Calculated properties

compound	space group	case	measured	theory	remark	result
Au₂Pd₃Zr	Cmmm	-1% biaxial strain parallel to (001)	-	DFT (LDA)	-	density of electronic states g(E) within roughly 0.2 eV on either side of the Fermi level 0.366 states/eV per atom
Ba3Ga2O6	I4/mmm	-	-	MS1	-	atomic volume 15.6 Å^3/atom
WMgS₄	P2/c	-	-	DFT-HSE06	-	atomic volume 20.4 Å^3/atom
SrLiP	P6̄m2	+2.4% biaxial strain parallel to (112̄0)	-	CHGNet 0.3.0 (machine-learned potential)	-	atomic volume 23.4 Å^3/atom
MoHf₂Ta₂P₅	P6̄m2	at the lattice parameters of Ta₂Nb₂MoP₅	-	DFT-PBEsol	-	density of electronic states g(E) within roughly 0.2 eV on either side of the Fermi level 0.563 states/eV per atom
ordered Ca₀.₂₅Sr₀.₇₅S	P4/mmm	+3% equibiaxial strain in (100), other strain components zero	-	DD-RSH-CAM	-	calculated energy band gap 4.32 eV
WHf₃C₄	Pm3̄m	-	-	PET-OMAD-S (machine-learned potential)	without LO-TO splitting	highest phonon wavenumber at q = 0 (without LO–TO splitting) 599 1/cm
Hg₂Mg₂SSe₃	P3m1	-	-	DFT-r2SCAN	without LO-TO splitting	highest phonon wavenumber at q = 0 (without LO–TO splitting) 350 1/cm
SrI₂	R3̄m	-	-	HSE06+D3	-	calculated energy band gap 4.80 eV
3R-MoSe2	R3m	-1.2% biaxial strain in the (0001) plane	-	rev-vdW-DF2	-	energy relative to the unstrained structure 4.167 meV atom⁻¹; mean in-plane stress σ∥ (positive = tensile) -2.621 GPa
Pt₂Si₃	P6₃/mmc	-	-	PET-OMat-S (machine-learned potential)	-	enthalpy of formation -0.54 eV per atom
NaPS₂	R3m	-	-	TASK	-	direction-averaged hole mass mh (harmonic mean) 0.679 mₑ
Mg2Zn2Se3Te	Pm	-	-	DFT-r2SCAN	-	crystallographic density Dx 4.335 g cm⁻³; average distance from each atom to its closest neighbor 2.508 Å; length of lattice vector a 6.844 Å; b 4.195 Å; length of lattice vector c 7.255 Å; β angle of the conventional unit cell 90.01 degrees
CaO	P4₂/mnm	-	CaO (Fm-3m): volume 13.94 Å³/atom (298 K, diffraction)	DFT-r2SCAN	-	atomic volume 18.3 Å^3/atom
TaSnTiSe₆	P3m1	-2% biaxial strain parallel to (101̄0)	-	rVV10	-	frequency of the lowest Γ-point optical mode (negative values denote imaginary frequencies) 22.15 1/cm
MgZnO2	R3m	+3.6% biaxial strain in the (10-10) plane, other dimensions held	Mg0.5Zn0.5O (alloy): band gap 4.5 eV (film, metastable solid solution)	evGW0@r²SCAN	-	calculated energy band gap 3.63 eV